{"formula": "mercury fluoride HgF", "sg": "I4/mmm", "xc": "vdW-DF2", "lowest ω_opt(Γ) (< 0 if imaginary) [1/cm]": 33.39}
{"formula": "LiY2O3H", "sg": "Immm", "xc": "mBEEF", "remark": "doubtful: it includes the strain energy of another functional's geometry", "formation energy per atom [eV atom⁻¹]": -2.8}
{"formula": "silver indium gallium telluride Ag2InGaTe4", "sg": "I-4", "case": "8 GPa", "observed": "AgGa0.5In0.5Te2 (alloy, I-42d): band gap 1.14 eV (film, optical absorption)", "xc": "HSE06", "computed lowest direct bandgap [eV]": 1.541}
{"formula": "Sr2TeCl2", "sg": "P-3m1", "xc": "r2SCAN+D3(BJ)", "atomic volume [Å^3/atom]": 32}
{"formula": "scandium indium nitride Sc3InN4", "sg": "Pmmm", "case": "+2.4% biaxial strain parallel to (010)", "xc": "r2SCAN", "distance from Sc to its farthest first-shell neighbor [angstrom]": 2.339, "strain perpendicular to the (010) plane [%]": -1.582}
{"formula": "intermetallic Ag3PdNi", "sg": "P2/m", "case": "4 GPa", "xc": "HSE12", "remark": "doubtful: the cell isn't fully relaxed", "atomic volume [Å^3/atom]": 16}
{"formula": "BeCd3Se2Te2", "sg": "Pmm2", "case": "lattice parameters set to BeMg3Se2Te2 values", "xc": "HSE06", "computed bandgap energy [eV]": 1.6}
{"formula": "intermetallic V3Cu", "sg": "Cmmm", "case": "20 GPa", "xc": "r2SCAN", "a-axis lattice constant [angstrom]": 2.995, "lattice constant b [angstrom]": 3.776, "c-axis lattice parameter [angstrom]": 8.250, "density ρ [g cm⁻³]": 7.703, "mean NN distance [angstrom]": 2.410, "minimum distance from V to its nearest neighbors [angstrom]": 2.410}